RbSrCO3F (P-6m2): theory against experiment

### Lattice constant a
| source | value | notes |
|---|---|---|
| r2SCAN | 5.291 Å | calculated |
| measured | 5.3 Å | 293 K, diffraction |

### Lattice constant c
| source | value | notes |
|---|---|---|
| r2SCAN | 4.794 Å | calculated |
| measured | 4.79 Å | - |

### Volume
| source | value | notes |
|---|---|---|
| HSE06 | 16.83 Å³/atom | calculated |
| SevenNet-0+D3(BJ) (machine-learned potential) | 16.81 Å³/atom | calculated |
| r2SCAN+D3(BJ)-ATM | 16.44 Å³/atom | calculated |
| PBEsol | 16.36 Å³/atom | calculated |
| vdW-DF3-opt2 | 16.46 Å³/atom | calculated |
| MS2 | 16.65 Å³/atom | calculated |
| r2SCAN+D3(BJ) | 16.4 Å³/atom | calculated |
| LDA | 15.48 Å³/atom | calculated |
| PBE | 17.25 Å³/atom | calculated |
| SevenNet-l3i5 (machine-learned potential) | 17.3 Å³/atom | calculated |
| SevenNet-0 (machine-learned potential) | 17.28 Å³/atom | calculated |
| r2SCAN | 16.6 Å³/atom | calculated |
| MS0 | 16.9 Å³/atom | calculated |
| optB86b-vdW | 16.59 Å³/atom | calculated |
| measured | 16.65 Å³/atom | 293 K, diffraction |